First-principles data

Compound; Symmetry; System; experimental value; Theory; Volume per atom [Å3/atom]
trigonal WMoS3Te; P3m1, trigonal; -; -; DFT (LDA); 19
orthorhombic Cu2GeSe3; -; ε_biax = -1.5% in the (001) plane; unstrained Cu2GeSe3 (Cc): volume 21.48 Å³/atom (293 K, diffraction); PET-OMat-S (machine-learned potential); 22
Na6MnTe4; P63mc; spins ferromagnetic; Na6MnTe4 (P63mc): volume 31.36 Å³/atom (diffraction); DFT-PBEsol; 30
cubic AlP; -; -; -; DFT (r2SCAN); 20